rev-vdW-DF2 run on WMoVS6 (space group Cm), sheet, 1 layer finished: enthalpy of formation = -0.9 eV per atom
PBE+D3(BJ) run on CaGe2 (space group P63mc) finished: mean density of states in a window of roughly ±0.2 eV centred on E_F = 0.116 states/eV per atom
PBEsol run on ordered Sn2.5Ge0.5N4 (space group No. 6) finished: V/N = 16 Å³/atom
optB86b-vdW run on matlockite (PbFCl) (space group No. 129), In_Pb defect, under -1.5% of biaxial strain in the (001) plane, 12.5% In finished: total spin magnetic moment of the cell = 0.999 μ_B, largest on-site spin moment = 0.443 μ_B
PBE run on fcc Cu finished: V/N = 12 Å³/atom [experimental value: volume = 11.81 Å³/atom (diffraction)]
PBE run on ordered Mg0.5Zn0.5O (space group No. 160), (11-20) surface, 8.1 Å film finished: theoretical E_g = 2.0 eV [experimental value: Mg0.5Zn0.5O (alloy, P63mc): band gap = 4.5 eV (film)]
PBEsol run on Si2CGe (space group R3m), Sb substituting for Si (3-fold site), 7.14% Sb finished: lattice constant a = 3.508 angstrom, unit-cell edge length c = 17.61 angstrom, average nearest-neighbor distance at the 3-coordinate dopant site = 2.504 angstrom, relative change in mean atomic volume = 6.690 %
r²SCAN run on TaVO5 (space group No. 26) finished: theoretical E_g = 1.2 eV
PBE run on δ-AuSn, (10-10) surface, 7.5 Å film finished: workfunction = 4.1 eV
PBE run on Pt4NiSi5 (space group No. 156) finished: mean density of states in a window of roughly ±0.4 eV centred on E_F = 0.368 states/eV per atom
MS2 run on B1 TaC, (001) surface, 4.5 Å film finished: theoretical E_g = 0.0 eV
PBE run on CuZnS2 (space group No. 156), (11-20) surface, 7.3 Å film finished: workfunction = 6.0 eV
PBE+D3(BJ) run on GeSn2N4 (space group Pm), Al substituting for Sn (site 1 of 4), 25% Al (remark: doubtful: the moment doesn't fit the electron count, so bands are partly filled on this k-mesh) finished: total spin magnetic moment of the cell = 0.662 μ_B, largest on-site spin moment = 0.205 μ_B
PBEsol run on Mo2CoS4 (space group C2/m), (100) surface, 16.6 Å film finished: surface energy σ = 2.6 J m-2
PBE run on Au (space group Fm-3m), (110) surface, 13.0 Å film (remark: doubtful: it includes the strain energy of another functional's geometry) finished: surface energy σ = 0.9 J m-2 [experimental value: Au (Fm-3m): mean surface energy = 1.4 J/m² (solid-vapor)]
HSE06@PBE run on ordered Mg0.75Zn0.25O (space group No. 221), neutral Zn_Mg defect, 32-atom cell finished: theoretical maximum gap around the Fermi energy = 3.893 eV, theoretical E_gap (HOMO-LUMO) = 3.893 eV
HSE06@PBE run on SiGe (space group Imm2), (100) surface, 3.9 Å film, hydrogen-capped finished: ionization energy = 5.4 eV
PET-MAD-S 1.6 (machine-learned potential) run on Ta2NbCN2 (space group No. 38), (010) surface, 4.6 Å film finished: surface energy σ = 3.2 J m-2
r²SCAN run on open-framework Si (Si24), neutral Va_Si defect (site 2 of 3), 60-atom cell finished: theoretical E_gap (HOMO-LUMO) = 0.000 eV
PBEsol run on BaPbTi2O6 (space group No. 107) finished: crystallographic density D_x = 7.018 g cm⁻³, mean nearest-neighbor separation = 2.042 angstrom, lattice constant a = 5.556 angstrom, unit-cell edge length c = 8.221 angstrom, average distance between Pb and its 8 nearest neighbours = 2.673 angstrom, average distance between Ba and its 8 nearest neighbours = 2.768 angstrom
PBE run on PdSeS (space group Pca21), (100) surface, 11.7 Å film finished: mean nearest-neighbor separation = 2.291 angstrom, separation of the film's two opposite outermost atomic planes = 10.44 angstrom, closest atom–atom distance = 2.247 angstrom
PBEsol run on NbWSi4 (space group Cmmm), (100) surface, 6.9 Å film finished: surface energy σ = 2.4 J m-2
PBE+U run on olivine-type LiMnAsO4 (remark: not the ground state) finished: magnetization M = 0.7 Bohr magnetons per atom
PBEsol run on HfMoN2 (space group No. 187), (11-20) surface, 7.4 Å film finished: workfunction = 4.0 eV
PBE0 run on macedonite (PbTiO3) finished: theoretical maximum gap around the Fermi energy = 3.652 eV, theoretical E_gap (HOMO-LUMO) = 3.652 eV
MACE-MPA-0+D3(BJ) (machine-learned potential) run on AgP2SbSe6 (space group C2) finished: V/N = 25 Å³/atom
PBE run on ZrGeO4 (space group No. 31), Ta_Zr defect, 1 in 4 finished: theoretical maximum gap around the Fermi energy = 1.506 eV, theoretical E_gap (HOMO-LUMO) = 0.000 eV
PBEsol run on ZrTiGe2Si2 (space group No. 5), Al_Si defect (10-fold site), 8.33% Al finished: lattice constant a = 5.024 angstrom, lattice parameter b = 8.583 angstrom, unit-cell edge length c = 5.091 angstrom, average nearest-neighbor distance at the 10-coordinate dopant site = 2.804 angstrom, relative change in mean atomic volume = 0.574 %
PW91 run on In2ScAlO6 (space group No. 187), neutral Va_O defect (next to 3 Al), 40-atom cell finished: theoretical maximum gap around the Fermi energy = 1.244 eV, theoretical E_gap (HOMO-LUMO) = 0.520 eV
SCAN run on NbMoAl10 (space group No. 148), neutral Va_Mo defect, 48-atom cell finished: mean density of states in a window of roughly ±0.4 eV centred on E_F = 0.251 states/eV per atom
PBE+D3(BJ) run on TlGa3Ge4Te4 (space group No. 8) finished: lattice constant a = 23.45 angstrom, lattice parameter b = 4.121 angstrom, unit-cell edge length c = 7.131 angstrom, crystallographic density D_x = 5.880 g cm⁻³, mean nearest-neighbor separation = 2.549 angstrom, angle β between the conventional lattice vectors a and c = 95.47 deg
PBE run on BaCoNiAs2 (space group No. 119) finished: enthalpy of formation = -0.6 eV per atom